Compound; Space group; System; Theory; Remark; Result; measured
Ge2N8Si3Zr; Pm; neutral V_N (site 1 of 8), 42-atom cell; PBEsol; -; "total magnetization of the cell 1 μB; highest spin magnetic moment among all atomic sites 0.101 μB"; -
ZrSnO4; I41/a; -; MACE-MPA-0+D3(BJ) (machine-learned potential); doubtful: the cell and its end members may not have kept one structure; ZrO2–SnO2 mixing energy (P42/nmc endmembers as reference) -11.75 meV atom⁻¹; -
GeO4V (010) surface; Cmmm; 6.4 Å film; PBE; -; "mean nearest-neighbour distance 1.833 Å; vertical distance between the film's topmost and bottommost nuclei 5.823 Å; minimum nearest-neighbour distance 1.785 Å"; -
CdHgZn2Se2Te2; Pmm2; -; PBEsol; doubtful: the gap is so narrow that the bands may be crossed or inverted; computed energy gap 0.13 eV; -
MoS4Ti; Cm; freestanding sheet, 1 layer; PBE+D3(BJ); -; "mean nearest-neighbour distance 2.404 Å; thickness between the outermost atoms 3.087 Å; lattice constant a 3.200 Å; unit-cell parameter b 5.638 Å"; -
Bi4GeSnTe8; P-1; freestanding sheet, 1 layer; HSE06@PBE; -; VBM depth below vacuum 5.24 eV; -
ordered In0.25Ga0.75N; Pm; neutral V_Ga (site 3 of 3), 32-atom cell; RPBE; -; "total magnetization of the cell 3 μB; highest spin magnetic moment among all atomic sites 0.570 μB"; -
S2W; -; neutral S_W in a sheet, 36-atom cell; PBE; -; VBM depth below vacuum 5.24 eV; -
NbMoS4; P-6m2; Sb substituting for Mo, 1 in 4; MACE-MPA-0 (machine-learned potential); doubtful: it includes the strain energy of another functional's geometry; substitutional energy 4.51 eV; -
Al4Ti (11-20) surface; R-3m; 8.8 Å film; PBEsol; doubtful: it includes the strain energy of another functional's geometry; surface energy 1.38 J/m²; -
CGe2Si2Sn (100) surface; Imm2; 5.4 Å film; PBEsol; -; DOS within ~0.2 eV of EF 0.312 states/eV per atom; -
SSn (010) surface; Pnma; 6.0 Å film; PBEsol; -; "mean nearest-neighbour distance 2.495 Å; vertical distance between the film's topmost and bottommost nuclei 3.696 Å; minimum nearest-neighbour distance 2.423 Å"; -
Ge2Si2TaTi; C2; -; PBEsol; -; E_f -0.50 eV atom⁻¹; -
Cd2IP (11-20) surface; R3m; 6.5 Å film; PBE+D3; -; E_vac − E_CBM 3.53 eV; -
CGeSi2 (11-20) surface; P3m1; 3.4 Å film; PBEsol; -; "mean nearest-neighbour distance 1.920 Å; vertical distance between the film's topmost and bottommost nuclei 2.861 Å; minimum nearest-neighbour distance 1.767 Å"; -
Li2NbO6Ta; R3; neutral V_Ta, 40-atom cell; PBEsol; -; "total magnetization of the cell 5 μB; highest spin magnetic moment among all atomic sites 0.820 μB"; -
HfO8Ti2Zr; Cmm2; Bi_Hf, 1 in 4; r2SCAN+D3(BJ)-ATM; -; "total magnetization of the cell 1 μB; highest spin magnetic moment among all atomic sites 0.116 μB"; -
Sb2Se2Te; R3m; freestanding sheet, 2 layers; HSE06@PBE; doubtful; VBM depth below vacuum 4.61 eV; -
HfS3SeZr; P3m1; -; rVV10; -; "computed largest energy gap near the Fermi level 0.541 eV; computed gap between the highest occupied and lowest unoccupied levels 0.541 eV"; -
rutile-type O2Si (001) surface; -; 6.7 Å film; r2SCAN+rVV10; doubtful: it includes the strain energy of another functional's geometry; surface energy 3.34 J/m²; O2Si (phase not stated): mean surface energy 0.287 J/m² (surface free energy in vacuo)
PtSSe3Sn; P3m1; neutral Sn_Se (site 3 of 3), 24-atom cell; optB88-vdW; -; DOS within ~0.4 eV of EF 0.336 states/eV per atom; -
F6KRbZn2; Fm-3m; -; PBE; -; electron band mass 0.43 m_0; -
rock salt NSc; Fm-3m; -; RPBE; doubtful: so small a gap may close between the k-points; computed energy gap 0.06 eV; band gap 0.9 eV
Ba2O6TiZr; Fm-3m; Pb_Ba, 1 in 8; PET-MAD-S 1.6 (machine-learned potential); -; substitutional energy 4.56 eV; -
ordered WGe0.5Si1.5 (010) surface; Amm2; 4.6 Å film; PBEsol; doubtful; DOS within ~0.2 eV of EF 0.786 states/eV per atom; -
rock salt HfN (110) surface; Fm-3m; 4.8 Å film; MACE-MPA-0 (machine-learned potential); -; surface energy 2.54 J/m²; -
ordered SnS1.25Te0.75; Cm; -; PBEsol; -; "lattice constant a 13.25 Å; unit-cell parameter b 7.398 Å; lattice parameter c 7.774 Å"; -
ordered W0.5Mo0.5S2; Cm; -; HSE06@PBE; -; computed direct band gap 2.128 eV; W0.5Mo0.5S2 (alloy, P63/mmc): smallest direct gap 1.92 eV (80 K, reflectance)
Ag2NiSn (100) surface; P4/nmm; 8.3 Å film; PBE; -; surface energy 0.97 J/m²; -
SSeW; P-6m2; neutral S_i, 24-atom cell, from the pure elements; PBE+D3(BJ); -; defect formation energy 2.72 eV; -
CuNi; P4/mmm; (110) surface, 7.0 Å film; WC; -; net spin moment 0.28 μ_B/atom; -
Ca2CuO2Cl2; I4/mmm; (100) surface, 7.6 Å film; LDA; -; surface energy 0.94 J/m²; -